Task: estimate the PBE+D4 result for AuGaSSe [R3m] (lattice fixed to that of AuSbSSe).
Answer: near-Fermi-level density of states (DOS, window half-width ≈ 0.2 eV) 0.372 states/eV per atom and average v_F 4.438 10⁵ m/s

Task: estimate the PBE result for TaNbC2 [P-6m2] ((10-10) plane strained biaxially by +2.4%).
Answer: near-Fermi-level density of states (DOS, window half-width ≈ 0.2 eV) 0.212 states/eV per atom, strain-induced change in total energy 24.79 meV atom⁻¹ and mean in-plane normal stress in the tension-positive convention 14.45 GPa

Task: estimate the WC result for ZrTi5C2N2 [C2].
Answer: near-Fermi-level density of states (DOS, window half-width ≈ 0.2 eV) 0.779 states/eV per atom

Q: What does WC give for WCo7 [P4/mmm]?
A: The near-Fermi-level density of states (DOS, window half-width ≈ 0.2 eV) is 0.962 states/eV per atom, the spin polarization near the Fermi level is -53.55 % and the highest spin magnetic moment among all atomic sites is 1.851 μB.

Task: estimate the PBE result for Heusler TiCo2Mn.
Answer: near-Fermi-level density of states (DOS, window half-width ≈ 0.2 eV) 0.490 states/eV per atom and highest spin magnetic moment among all atomic sites 3.121 μB

Task: estimate the PBEsol result for MgY2Ge2 [P4/mbm].
Answer: near-Fermi-level density of states (DOS, window half-width ≈ 0.2 eV) 0.289 states/eV per atom

Task: estimate the revPBE result for CsTiICl2 [P4/mmm] (-0.75% strain applied along the [100] axis).
Answer: near-Fermi-level density of states (DOS, window half-width ≈ 0.2 eV) 0.827 states/eV per atom, spin polarization near the Fermi level 100 %, highest spin magnetic moment among all atomic sites 1.823 μB, strain-induced change in total energy 0.076 meV atom⁻¹ and uniaxial stress (tension positive) -0.184 GPa

Task: estimate the r2SCAN result for HfSi2 [Fddd].
Answer: near-Fermi-level density of states (DOS, window half-width ≈ 0.2 eV) 0.287 states/eV per atom

Q: What does PBE give for YRe2SiC [Cmcm]?
A: The near-Fermi-level density of states (DOS, window half-width ≈ 0.2 eV) is 0.447 states/eV per atom.

Task: estimate the LDA result for Sr4Bi2PN [Amm2] (remark: doubtful).
Answer: near-Fermi-level density of states (DOS, window half-width ≈ 0.2 eV) 0.309 states/eV per atom

Q: What does PBEsol give for HfNbN2 [P-6m2] (+1% strain applied along the [11-20] axis)?
A: The near-Fermi-level density of states (DOS, window half-width ≈ 0.2 eV) is 0.348 states/eV per atom, the average v_F is 4.639 10⁵ m/s, the strain-induced change in total energy is 1.561 meV atom⁻¹ and the uniaxial stress (tension positive) is 4.489 GPa.

Q: What does GFN1-xTB (tight binding) give for NbWS3Se [P3m1] (-1% strain applied along the [11-20] axis)?
A: The near-Fermi-level density of states (DOS, window half-width ≈ 0.2 eV) is 0.763 states/eV per atom, the strain-induced change in total energy is 0.724 meV atom⁻¹ and the uniaxial stress (tension positive) is -1.476 GPa.

Q: What does PBE give for Ge5Si2C3 [R3m] (+2.4% [0001]/[11-20] shear strain)?
A: The near-Fermi-level density of states (DOS, window half-width ≈ 0.2 eV) is 0.185 states/eV per atom, the strain-induced change in total energy is 1.287 meV atom⁻¹ and the σ_shear is 0.978 GPa.

Q: What does PW91 give for Mo3Ni [Pm-3m] (lattice fixed to that of Fe3Ni) (remark: doubtful)?
A: The near-Fermi-level density of states (DOS, window half-width ≈ 0.2 eV) is 0.533 states/eV per atom.

Q: What does LDA give for hcp Zn?
A: The near-Fermi-level density of states (DOS, window half-width ≈ 0.2 eV) is 0.177 states/eV per atom and the average v_F is 14.66 10⁵ m/s.

Q: What does r2SCAN give for FeCrSiGe [P2_1]?
A: The near-Fermi-level density of states (DOS, window half-width ≈ 0.2 eV) is 0.646 states/eV per atom, the spin polarization near the Fermi level is 29.66 % and the highest spin magnetic moment among all atomic sites is 1.880 μB.

Q: What does PBEsol give for Mg2Co3Pt3C2 [P-4m2]?
A: The near-Fermi-level density of states (DOS, window half-width ≈ 0.2 eV) is 0.787 states/eV per atom, the spin polarization near the Fermi level is -12.81 % and the highest spin magnetic moment among all atomic sites is 1.102 μB.

Q: What does PBE give for TaAl [Cmmm] (lattice fixed to that of WAl)?
A: The near-Fermi-level density of states (DOS, window half-width ≈ 0.2 eV) is 0.444 states/eV per atom and the average v_F is 5.881 10⁵ m/s.

Q: What does LDA give for FePt2Ni [P4/mmm]?
A: The near-Fermi-level density of states (DOS, window half-width ≈ 0.2 eV) is 0.938 states/eV per atom, the average v_F is 3.322 10⁵ m/s, the spin polarization near the Fermi level is -52.54 % and the highest spin magnetic moment among all atomic sites is 2.991 μB.

Q: What does GFN1-xTB (tight binding) give for GeSi3C3Sn [Pmm2]?
A: The near-Fermi-level density of states (DOS, window half-width ≈ 0.2 eV) is 0.184 states/eV per atom, the polycrystalline shear modulus in the Voigt-Reuss-Hill approximation is 84.84 GPa and the E_VRH is 215.8 GPa.

Task: estimate the PBE+D3(BJ) result for NbSn2S5Se [P3m1].
Answer: near-Fermi-level density of states (DOS, window half-width ≈ 0.2 eV) 0.284 states/eV per atom

Task: estimate the PBE result for MnFe2CoB2 [Cm].
Answer: near-Fermi-level density of states (DOS, window half-width ≈ 0.2 eV) 0.736 states/eV per atom, spin polarization near the Fermi level -11.69 % and highest spin magnetic moment among all atomic sites 1.908 μB

Q: What does r2SCAN give for AlCu [P6_3/mmc]?
A: The near-Fermi-level density of states (DOS, window half-width ≈ 0.2 eV) is 0.406 states/eV per atom and the average v_F is 10.03 10⁵ m/s.

Q: What does PW91 give for TaNbP2 [Pmm2]?
A: The near-Fermi-level density of states (DOS, window half-width ≈ 0.2 eV) is 0.192 states/eV per atom.

Task: estimate the r2SCAN result for GeSi4C5 [R3m] (at 1 GPa).
Answer: near-Fermi-level density of states (DOS, window half-width ≈ 0.2 eV) 0.156 states/eV per atom

Q: What does PBE give for BaMn2Sb2 [I4/mmm] (-1.2% strain applied along the [110] axis) (remark: not the ground state)?
A: The near-Fermi-level density of states (DOS, window half-width ≈ 0.2 eV) is 0.817 states/eV per atom, the spin polarization near the Fermi level is -39.59 % and the highest spin magnetic moment among all atomic sites is 4.062 μB.
As measured, BaMn2Sb2 (I4/mmm) has an ordered moment of 3.83 μB (for Mn, at 6 K, by neutron diffraction, on a single crystal).

Task: estimate the PBEsol result for Zn2HfZrO6 [P4/mmm] (remark: doubtful).
Answer: near-Fermi-level density of states (DOS, window half-width ≈ 0.2 eV) 0.232 states/eV per atom

Task: estimate the PBEsol result for CoRh4Al5 [P4/m] (at 10 GPa).
Answer: near-Fermi-level density of states (DOS, window half-width ≈ 0.2 eV) 0.275 states/eV per atom

Task: estimate the PBEsol result for B11 TiAg [P4/nmm] (at 6 GPa) (remark: doubtful).
Answer: near-Fermi-level density of states (DOS, window half-width ≈ 0.2 eV) 0.499 states/eV per atom and average v_F 3.526 10⁵ m/s

Task: estimate the PBEsol result for Hg2AsCl [R3m].
Answer: near-Fermi-level density of states (DOS, window half-width ≈ 0.2 eV) 0.168 states/eV per atom

Q: What does PBE give for BaSrMgReO6 [F-43m] (+1.5% strain applied along the [001] axis)?
A: The near-Fermi-level density of states (DOS, window half-width ≈ 0.2 eV) is 0.392 states/eV per atom, the spin polarization near the Fermi level is 78.96 %, the highest spin magnetic moment among all atomic sites is 0.729 μB, the strain-induced change in total energy is 1.256 meV atom⁻¹ and the uniaxial stress (tension positive) is 2.172 GPa.

Task: estimate the PBEsol result for MnFe2Co [P3m1].
Answer: near-Fermi-level density of states (DOS, window half-width ≈ 0.2 eV) 1.314 states/eV per atom, average v_F 2.671 10⁵ m/s, spin polarization near the Fermi level 5.12 % and highest spin magnetic moment among all atomic sites 1.244 μB